When a two-dimensional crystal of monoclinic ordered Sn₀.₅Ge₀.₅S₂ (P2/m, no. 10) (1L) is calculated with r2SCAN, the electron affinity χ is 5.53 eV.
We ran HSE06@PBE on a two-dimensional crystal of rhombohedral Hf₂ZrS₆ (R3̄, no. 148) (1L) and found that its electron affinity χ is 4.78 eV.
When a (010)-oriented monoclinic ordered Sb₂S₁.₅Te₁.₅ surface (C2/m, no. 12) (film 6.1 angstroms in thickness) is calculated with revPBE, the electron affinity χ is 4.27 eV.
We ran HSE06 on the (110) surface of ScAlN2 (P4/mmm) (12.8 Å film) and found that its electron affinity χ is 1.83 eV.
We ran LAK on a (010)-oriented monoclinic ordered Hg₀.₂₅Zn₀.₇₅S surface (Cm, no. 8) (film 3.9 angstroms in thickness) and found that its electron affinity χ is 3.44 eV.
We ran HSE06@PBE on a (110)-oriented 3C-aluminum nitride surface (film 7.7 angstroms in thickness) and found that its electron affinity χ is 2.82 eV. As measured, AlN (P63mc) has an electron affinity of 1.9 eV.
When the (010) surface of Ga2AlAs3 (Imm2) (6.0 Å film) is calculated with HSE06@PBE, the electron affinity χ is 4.71 eV.
When a (112̄0)-oriented trigonal Al₃P₂As surface (P3m1, no. 156) (film 7.9 angstroms in thickness) is calculated with HSE06, the electron affinity χ is 4.08 eV.
When the (110) surface of zinc-blende GaAs (F-43m) (8.2 Å film) is calculated with PBEsol+D3(BJ)+SOC, the electron affinity χ is 3.99 eV. In experiments on it, the electron affinity is 4.07 eV (single crystal, (110) face, photoelectric threshold minus gap).
We ran HSE06@PBE on a two-dimensional crystal of monoclinic Bi₃SbTe₆ (Cm, no. 8) (1L) and found that its electron affinity χ is 4.08 eV.
When the (111) surface of LaB6 (Pm-3m) (4.8 Å film) is calculated with PBEsol, the electron affinity χ is 3.95 eV.
We ran RPBE+D3(BJ) on a two-dimensional crystal of rhombohedral ordered GaSe₀.₅S₀.₅ (R3m, no. 160) (3-layer stack) (remark: doubtful) and found that its electron affinity χ is 4.33 eV.
When the (11-20) surface of Ge2TeSe (R3m) (6.1 Å film) is calculated with PBE, the electron affinity χ is 4.38 eV.
We ran PBEsol on a two-dimensional crystal of α-germanium selenide (Pnma, no. 62) (1L) and found that its electron affinity χ is 3.47 eV. When GeSe (Pnma) is measured, the electron affinity is 4.27 eV (ionisation energy less the band gap).
We ran r2SCAN+rVV10 on a two-dimensional crystal of 3R-tungsten disulfide (R3m, no. 160) (4-layer stack) (remark: doubtful) and found that its electron affinity χ is 4.00 eV.
We ran PBE on a (0001)-oriented hexagonal ordered Si₀.₅Ge₀.₅ surface (P6̄m2, no. 187) (19.4 Å film with H-terminated surfaces) and found that its electron affinity χ is 3.72 eV.
When a (010)-oriented monoclinic AuLiTe₄ surface (P2/c, no. 13) (film 4.4 angstroms in thickness) is calculated with PBE+D3(BJ), the electron affinity χ is 4.08 eV.
We ran HSE06 on a (010)-oriented orthorhombic ordered Mg₀.₂₅Cd₀.₇₅O surface (Amm2, no. 38) (film 13.0 angstroms in thickness) and found that its electron affinity χ is 4.69 eV.
When a two-dimensional crystal of trigonal HfSSe (P3m1, no. 156) (3-layer stack) is calculated with LDA, the electron affinity χ is 5.35 eV.
We ran PBE on the (11-20) surface of ScAlO3 (R3c) (10.1 Å film) and found that its electron affinity χ is 2.53 eV.
We ran LDA on a two-dimensional crystal of monoclinic GeBiSbTe₄ (P2₁/m, no. 11) (1L) and found that its electron affinity χ is 4.41 eV.
We ran LDA on a (110)-oriented tetragonal ordered MgS₀.₅Se₀.₅ surface (P4/mmm, no. 123) (film 10.6 angstroms in thickness) and found that its electron affinity χ is 3.28 eV.
We ran HSE06@PBE on a (010)-oriented orthorhombic Cd₂HgSTe₂ surface (Imm2, no. 44) (film 8.9 angstroms in thickness) and found that its electron affinity χ is 4.29 eV.
When a (001)-oriented monoclinic Al₄GeO₈ surface (C2/m, no. 12) (film 22.7 angstroms in thickness) is calculated with PBE0@PBE, the electron affinity χ is 3.68 eV.